crystal	symmetry	case	functional	remark	result	experimental value
Sb2Se3	Pnma, orthorhombic	two-dimensional structure, 1L	PBE+D3(BJ)	-	ionization potential 5.17 eV	Sb2Se3 (orthorhombic, Pbnm setting, Pnma): ionisation energy 5.13 eV ((100) face, XPS valence band edge and secondary electron cut-off)
face-centered cubic Pt	-	neutral N_i, 27 atoms per supercell	rSCAN	-	density of states within about 0.4 eV of the Fermi level 1.195 states/eV per atom	-
anduoite (RuAs2)	-	(010) slab, 6.2 Å thin film	PBEsol	doubtful: the k-mesh, or the interpolation on it, may be too coarse	work function 4.92 eV	-
HfSeTe	-	I_Te in a sheet, dopant: I, 25%	PW91	doubtful	work function 4.44 eV	-
NbSn2	Fddd	(010) surface, 4.9 Å film	PBE	-	density of states within about 0.2 eV of the Fermi level 0.670 states/eV per atom	-
InGaSTe	-	two-dimensional structure	HSE06	doubtful	electron affinity 3.23 eV	-
PdCoOSe (11-20)	R3m, rhombohedral	7.9 Å thin film	LDA	-	density of states within about 0.2 eV of the Fermi level 0.836 states/eV per atom	-
Ga6TeSe3S2	Cm, monoclinic	two-dimensional structure, N = 2 layers	PBE+D3(BJ)	-	mean distance to the nearest neighbour 2.440 Å; height between the outermost atoms 12.92 Å; mean spacing of the layers 7.972 Å	-
ScInSi2O7	C2, monoclinic	neutral Vac_O (site 3 of 4), 33 atoms per supercell	r2SCAN	-	mean outward shift of the defect site's first shell of neighbours -0.329 Å; largest shift of a host atom 0.330 Å	-
YSc2InN4	C2/m, monoclinic	neutral Sc_Y, 32-atom supercell, elemental reference states	SevenNet-l3i5 (machine-learned potential)	-	defect formation energy -0.38 eV	-
MgZn4CdO6	P3m1, trigonal	-	PBE	-	volume 13.0 Å³ per atom	-
tetragonal TlInSe2 (101)	I4/mcm, tetragonal	5.2 Å thin film	PBEsol	-	surface energy 0.24 J/m²	-